{"compound": "RuPdPtNi", "space_group": "Pmmm", "system": "on the lattice of RuCoPtNi", "method": "GGA-PBE", "density of states within about 0.2 eV of the Fermi level [states/eV per atom]": 1.452, "mean Fermi velocity [10⁵ m/s]": 3.092, "largest spin moment on one atom [μB]": 0.001}
{"compound": "ordered Sn0.5Si0.5C", "space_group": "P3m1, trigonal", "method": "GGA-PBEsol", "bulk modulus [GPa]": 169}
{"compound": "CsH2AsO4", "space_group": "P21/m, monoclinic", "system": "+1% strain applied along the [100] axis", "method": "HSE06@PBE", "computed band gap [eV]": 5.67}
{"compound": "HfVNiSi2", "space_group": "I-4m2, tetragonal", "method": "GGA-PBEsol", "density of states within about 0.2 eV of the Fermi level [states/eV per atom]": 0.948}
{"compound": "LiSbO3", "space_group": "R-3", "method": "MACE-MPA-0 (machine-learned potential)", "volume [Å³/atom]": 11.8, "experimental value": "LiSbO3 (Pnna): volume = 10.78 Å³/atom (diffraction)"}
{"compound": "Sr2ZrPbO6", "space_group": "Fm-3m", "method": "GGA-PBEsol", "shear modulus (Hill average) [GPa]": 71.08, "Young's modulus (Hill average) [GPa]": 183.4, "elastic constant C11 [GPa]": 280.7, "elastic constant C12 [GPa]": 78.16, "elastic constant C44 [GPa]": 55.91}
{"compound": "MgCd2HgSe4", "space_group": "Pmm2", "system": "+3% uniaxial strain along [010]", "method": "GGA-PBE", "longest distance from Hg to its first shell of neighbours [Å]": 2.730, "mean transverse strain [%]": -1.029}
{"compound": "half-Heusler MgCuBi", "space_group": "F-43m", "method": "GGA-PBE", "density of states within about 0.2 eV of the Fermi level [states/eV per atom]": 0.196, "mean Fermi velocity [10⁵ m/s]": 7.781, "shear modulus (Hill average) [GPa]": 31.56, "Young's modulus (Hill average) [GPa]": 79.93, "elastic constant C11 [GPa]": 92.25, "elastic constant C12 [GPa]": 39.41}
{"compound": "Ti2CSi", "space_group": "Pmmn", "system": "on the lattice of Zr2CSi", "method": "r2SCAN meta-GGA", "density of states within about 0.2 eV of the Fermi level [states/eV per atom]": 0.457}
{"compound": "ordered TiTa0.5Nb0.5W2", "space_group": "P2/m, monoclinic", "system": "+0.75% strain applied along the [100] axis", "method": "GGA-PBEsol", "longest distance from Ti to its first shell of neighbours [Å]": 2.791, "mean transverse strain [%]": -0.268}
{"compound": "BC2As", "space_group": "Pmm2, orthorhombic", "system": "+1% equibiaxial strain in (100)", "method": "GGA-PBEsol", "lowest optical phonon at the zone centre (negative if imaginary) [cm⁻¹]": 339.9}
{"compound": "ordered HfSSe0.5Te0.5", "system": "nanosheet, under an in-plane biaxial strain of +1.2%", "method": "GGA-PBEsol", "remark": "doubtful: the gap is so narrow that the bands may be crossed or inverted", "computed band gap [eV]": 0.04}
{"compound": "YTaO4", "space_group": "Pbcn, orthorhombic", "method": "GGA-PBE", "formation energy [eV/atom]": -3.10, "experimental value": "YTaO4 (M' monoclinic, P2/c): formation enthalpy = -2067 kJ/mol (powder, 298 K, oxide melt solution calorimetry with literature oxide enthalpies)"}
{"compound": "corundum-type In2O3", "space_group": "R-3c, rhombohedral", "method": "GGA-PBEsol", "remark": "doubtful", "mean electronic relative permittivity": 5.137, "experimental value": "In2O3 (Ia-3): electronic permittivity = 4.5"}
{"compound": "In3PAsSb", "space_group": "Cm", "method": "PET-OMat-S+D3(BJ) (machine-learned potential)", "formation energy [eV/atom]": -0.11}
{"compound": "TlNaNiF4", "space_group": "I4mm, tetragonal", "method": "r2SCAN meta-GGA", "largest spin moment on one atom [μB]": 1.768}
{"compound": "ilmenite CdSnO3", "space_group": "R-3", "method": "HSE06@PBE", "computed smallest direct gap [eV]": 2.742, "experimental value": "band gap = 3.07 eV (ilmenite)"}
{"compound": "Sr2HfPbO6", "space_group": "Amm2, orthorhombic", "method": "DFT-LDA", "hole mass (harmonic mean over directions) [m_e]": 1.024}
{"compound": "ordered SnW0.5Mo0.5S4", "space_group": "Pmm2, orthorhombic", "system": "+3% strain applied along the [100] axis", "method": "PBE+D3(BJ)", "lattice constant a [Å]": 3.468, "lattice constant b [Å]": 10.57, "lattice constant c [Å]": 6.521, "density [g/cm³]": 5.373, "mean distance to the nearest neighbour [Å]": 2.436, "shortest distance from Mo to its first shell of neighbours [Å]": 2.349}
{"compound": "hexagonal WC", "space_group": "P-6m2, hexagonal", "system": "+2.4% [1-100]/[11-20] shear strain", "method": "r2SCAN meta-GGA", "density of states within about 0.2 eV of the Fermi level [states/eV per atom]": 0.129, "energy relative to the unstrained cell [meV/atom]": 4.607, "shear stress [GPa]": 5.892}
{"compound": "ordered Ba2AlTa0.5Nb0.5O6", "space_group": "I4/mmm, tetragonal", "method": "r2SCAN+rVV10", "computed smallest direct gap [eV]": 0.936}
{"compound": "Cd3B2Pb3C2", "space_group": "P-6m2", "method": "DFT-LDA", "computed band gap [eV]": 0.00}
{"compound": "scheelite-type NaReO4", "method": "WC", "volume [Å³/atom]": 13.7}
{"compound": "ordered W0.75Mo0.25S1.5Se0.5", "space_group": "P3m1, trigonal", "system": "-1.5% strain applied along the [11-20] axis", "method": "PBE+D3(BJ)", "remark": "doubtful", "mean electron effective mass [m_e]": 0.55}